Compound  Symmetry  Case  Theory  Remark  Result  observed
AgSe2Sn  R-3m, rhombohedral  (11-20)-oriented surface, 8.1 Å thick  DFT (PBE)  -  surface energy per unit area 0.3 J/m^2  -
GaAlS3  Cc  -  DFT (PBEsol)  doubtful  hole effective mass mh* harmonically averaged over directions 0.895 m_0  -
CdI2-type Br2Fe  -  two-dimensional structure, 5-layer  DFT-LDA  -  net magnetization 1.3 μB/atom  -
Ba2O6PbSn  I4/m, tetragonal  -  DFT (PBEsol)  -  electron band mass 0.33 m_0  -
low cristobalite (O2Si)  -  -  DFT (PBE)  -  a-axis length 5.074 Å; cell parameter along the c axis 7.074 Å; ρ 2.191 g cm⁻³; mean NN distance 1.636 Å; minimum atomic pair distance r_min 1.636 Å  a = 4.969, c = 6.925 Å (α-cristobalite), density 2.26 g/cm³ (cristobalite, X-ray density, phase in fly ash sintered at 1200 C, X-ray diffraction)
TaNbC2  R-3m  -  r²SCAN+rVV10  -  electronic density of states near the Fermi level (within about 0.4 eV) 0.326 states/eV per atom  -
Ag2CuSn  P21/m  -  r2SCAN meta-GGA  -  electronic density of states near the Fermi level (within about 0.2 eV) 0.250 states/eV per atom  -
Pt2Ni2Si3Ge  I4mm  -  DFT (PBE)  doubtful: it includes the strain energy of another functional's geometry  ΔE_mix vs. P4mm PtNiSi2 and P4mm PtNiGe2 8.989 meV/atom  -
galena (PbS)  Fm-3m  (001) surface, 9.0 Å film  DFT (PBEsol)  -  ionisation energy 4.6 eV  PbS (Fm-3m): ionisation energy 5 eV (photoemission threshold)
SrPtAs  P63/mmc  (11-20) surface, 8.4 Å film  DFT-LDA  -  electronic density of states near the Fermi level (within about 0.4 eV) 0.684 states/eV per atom  -
NRe3  P-6m2, hexagonal  (11-20)-oriented surface, 7.0 Å thick  rev-vdW-DF2  doubtful: it includes the strain energy of another functional's geometry  surface energy per unit area 4.2 J/m^2  -
ordered Hf0.8Ti0.2C  C2/m, monoclinic  -  PET-MAD-S 1.6 (machine-learned potential)  -  lowest zone-center optical phonon frequency (negative if imaginary) 120.9 cm^-1  -
C2TaTi  R-3m, rhombohedral  boron substituting for carbon (BC), site fraction 1/14  vdW-DF-C09  -  electronic density of states near the Fermi level (within about 0.4 eV) 0.286 states/eV per atom  -
ordered TaW0.5Mo0.5P2  Cm, monoclinic  -  optB88-vdW  -  electronic density of states near the Fermi level (within about 0.4 eV) 0.412 states/eV per atom  -
Al2C3Hf5  R-3m, rhombohedral  boron substituting for carbon (BC) (site 1 of 2), doped with 16.7% boron  DFT (PBE)  -  a-axis length 3.295 Å; cell parameter along the c axis 51.39 Å; average nearest-neighbor distance at the 6-coordinate dopant site 2.348 Å; relative change in volume per atom 1.256 %  -
α-GeSe  Pnma, orthorhombic  two-dimensional structure, 1-layer-thick film  rev-vdW-DF2  doubtful  cleaving energy 0.5 J/m^2  -
O6P2Zn  C2/c, monoclinic  (001)-oriented surface, 9.5 Å thick  HSE06@PBE  -  theoretical lowest direct band-gap energy E_dir 4.345 eV  -
Cd2O6SnTi  R3, rhombohedral  -  MACE-MPA-0 (machine-learned potential)  -  formation energy per atom -2.0 eV per atom  -
D022 Al3Nb  I4/mmm, tetragonal  vanadium substituting for niobium, site fraction 1/9  MACE-MPA-0 (machine-learned potential)  -  ΔE_sub 0.8 eV  -
N3NbTaTi  P3, trigonal  neutral titanium vacancy defect (VTi), 36-site supercell  RPBE  -  electronic density of states near the Fermi level (within about 0.4 eV) 0.297 states/eV per atom  -
Ge2LuO7Sc  C2, monoclinic  -  MACE-MPA-0 (machine-learned potential)  -  compression modulus 140 GPa  -
HfS10Sn4  C2/m, monoclinic  two-dimensional structure, 1-layer-thick film  optB88-vdW  doubtful: the k-mesh, or the interpolation on it, may be too coarse  ionisation energy 6.9 eV  -
MnS  Cmc2_1, orthorhombic  selenium substituting for sulfur (SeS), site fraction 1/16  r²SCAN+rVV10  -  net spin magnetisation per cell 0.000 Bohr magnetons; largest on-site spin moment 4.090 Bohr magnetons  -
RbAuI3  C2/m  -  r2SCAN meta-GGA  -  volume 42 A^3/atom  volume 40.85 Å³/atom (295 K, diffraction)